Simulation summary

crystal	space group	functional	mean atomic volume [Å³/atom]	lab value
NaBC2O6	C2221	r²SCAN	11.6	-
Na<sub>4</sub>GeO<sub>4</sub>	P-42<sub>1</sub>c	r²SCAN	12.8	-
Hf3Ta2N3	I4/mmm	GGA-PBE	13.6	-
BaReO<sub>3</sub>	Pm-3m	r²SCAN	13.2	-
U<sub>3</sub>Si	Pmmn	GGA-PBE	19.1	U3Si (Pm-3m): volume = 20.52 Å³/atom (diffraction)
Cs<sub>2</sub>KMoF<sub>6</sub>	Fm-3m	r²SCAN	19.5	-
Rb2CuNiF6	C2	r²SCAN+U	13.8	-
AgZr<sub>3</sub>Se<sub>6</sub>	P-31m	r²SCAN+rVV10	24.3	-